Simulation summary

[PBEsol] AlIn₃N₃As in Cm (remark: without LO-TO splitting): highest phonon wavenumber at q = 0 (without LO–TO splitting) = 635 1/cm
[HSE06] MoHfSe₂Te₂ in P-6m2, on the lattice of TiMoSe2Te2: density of states within about 0.2 eV of the Fermi energy = 0.333 states/eV per atom
[r2SCAN] Mo₃Nb in P4₂/mmc: intrinsic resistivity at 300 K = 34.9 uOhm cm
[vdW-DF2] rock-salt lead(II) selenide in Fm-3m: average volume per atom = 32.9 Å3/atom [experiment: volume 28.45 Å³/atom (120 K, diffraction)]
[PBEsol] Sr₉Te₂Se in C2/m, on the lattice of Ba9Te2Se: theoretical E_gap = 0.00 eV
[HSE06] GaAl₃PSb₃ in Amm2: electron band mass = 0.10 m0
[r2SCAN] Sr2PdZn in R3m: E_form = -0.48 eV/atom
[r2SCAN] Zn₃Zr₄Ti in P4/mmm (remark: doubtful: it relaxed to a cell whose proportions differ from the given one's by over 8%): average volume per atom = 18.9 Å3/atom